DFT results

When boron nitride (BN) (Fmm2) ((010)-plane biaxial strain: -1.2%) is calculated with GFN1-xTB (tight binding), the volume is 9 Å³ per atom. When unstrained BN (F-43m) is measured, the volume is 5.91 Å³/atom (diffraction).